Calculated properties

Crystal	Space group	System	experimental value	Method	Remark	Result
hexagonal RuZrSi	P-62m, No. 189	+4.5% uniaxial strain along [11-20]	unstrained RuZrSi (Fe2P type, P-62m): band gap 0 eV (a metal, no gap)	PBEsol	-	computed bandgap 0.00 eV
monoclinic TaCrMg2N4	P2/m, No. 10	+0.75% uniaxial strain along [100]	-	PBEsol	-	magnetization M 0.00 μ_B/atom
rhombohedral GeTeF6	R-3, No. 148	-	-	optB86b-vdW	-	directionally averaged hole effective mass (harmonic mean) 0.171 m0
cubic SnBa6O8	Fm-3m, No. 225	+3% biaxial strain in the (001) plane	-	HSE06	-	atomic volume 21.5 Å³ per atom
Mn3Si	Pm-3n	-	Mn3Si (Fm-3m): volume 11.67 Å³/atom (diffraction)	HSE06	doubtful	atomic volume 15.4 Å³ per atom
C6H18AlCl3N2	Pnma	-	-	HSE06+D3	doubtful	directionally averaged hole effective mass (harmonic mean) 2.882 m0
rhombohedral Al3B2N3As2	R3m, No. 160	-	-	r2SCAN	-	enthalpy of formation -0.52 eV/atom
La2CrRu3P4	P-4m2	-	-	PBEsol	-	spin polarization ratio near the Fermi energy -9.61 %; maximum atom-resolved spin moment 2.195 μ_B
tetragonal Mo5W4Al	P4/mmm, No. 123	-	-	PBEsol	-	atomic volume 15.4 Å³ per atom
RuPt2AgAu4	R-3m	-	-	MACE-MPA-0 (machine-learned potential)	-	atomic volume 17.0 Å³ per atom
cubic indium monotelluride	Fm-3m, No. 225	-2.4% uniaxial strain along [111]	-	PBEsol	-	density of states N(E) averaged over approximately E_F ± 0.2 eV 0.449 states/eV per atom; average v_F 10.31 10⁵ m/s; E_strain 2.191 meV per atom; uniaxial stress σ (positive in tension) -0.908 GPa
rhombohedral Al3GaInSb5	R3m, No. 160	-	-	TPSS	-	computed bandgap 0.32 eV